Q: What does SevenNet-l3i5 (machine-learned potential) give for Ni6CoSb [P-6m2] (remark: without LO-TO splitting)?
A: The highest zone-center phonon is 280 cm⁻¹.

Task: estimate the r2SCAN+D3(BJ) result for V3ZrS5Te3 [P3m1] (using the Hf3ZrS5Te3 cell parameters) (remark: without LO-TO splitting).
Answer: highest zone-center phonon 312 cm⁻¹

Q: What does PBEsol give for ZrTi2NbN4 [P4/mmm] (remark: without LO-TO splitting)?
A: The highest zone-center phonon is 636 cm⁻¹.

Q: What does PET-OMat-S (machine-learned potential) give for Cs3AuF6 [P-1] (at a pressure of 4 GPa) (remark: without LO-TO splitting)?
A: The highest zone-center phonon is 572 cm⁻¹.

Task: estimate the BLYP result for spinel Mg2GeO4 (+3% [001] uniaxial strain) (remark: without LO-TO splitting).
Answer: highest zone-center phonon 689 cm⁻¹
When unstrained Mg2GeO4 (Fd-3m) is measured, the highest zone-centre phonon is 777 cm⁻¹ (powder, Raman).

Task: estimate the rVV10 result for HRhS2 [Pmn2_1] (under biaxial strain of -2% in the (010) plane) (remark: without LO-TO splitting).
Answer: highest zone-center phonon 2493 cm⁻¹

Task: estimate the PBEsol result for BaScAgSe3 [Cmcm] (using the BaYAgSe3 cell parameters) (remark: without LO-TO splitting).
Answer: highest zone-center phonon 212 cm⁻¹

Task: estimate the PET-MAD-S 1.6 (machine-learned potential) result for MgTaCu2 [Pmmm] (remark: without LO-TO splitting).
Answer: highest zone-center phonon 274 cm⁻¹